Calculated properties

When W3NbS7Se (space group P3m1, #156) is calculated with rev-vdW-DF2, the mass per unit volume is 7.060 g cm⁻³, the ⟨d_NN⟩ is 2.442 Å, the cell parameter a is 3.223 Å, the c is 24.79 Å and the average of the 6 shortest interatomic distances from the Nb site is 2.455 Å.
We ran DFT (PBE) on PdAuSn2 (space group P-3m1, #164) and found that its mass per unit volume is 10.19 g cm⁻³, its ⟨d_NN⟩ is 2.796 Å, its cell parameter a is 4.235 Å, its c is 5.675 Å and its average of the 8 shortest interatomic distances from the Pd site is 2.796 Å.
We ran DFT (PBE) on ThCr2Si2-type BaPd2As2 (space group I4/mmm) and found that its mass per unit volume is 7.589 g cm⁻³, its ⟨d_NN⟩ is 2.774 Å, its cell parameter a is 4.535 Å, its c is 10.64 Å and its average of the 4 shortest interatomic distances from the Pd site is 2.594 Å. Experimentally, BaPd2As2 (I4/mmm) has a = 4.489, c = 10.322 Å (ThCr2Si2-type tetragonal, single crystal, 300 K, powder X-ray diffraction).
We ran DFT (PBEsol) on ReFeNi2 (space group Pmmm, #47) (remark: not the ground state) and found that its mass per unit volume is 12.91 g cm⁻³, its ⟨d_NN⟩ is 2.464 Å, its cell parameter a is 2.532 Å, its unit cell dimension b is 3.677 Å, its c is 4.966 Å and its average of the 12 shortest interatomic distances from the Re site is 2.545 Å.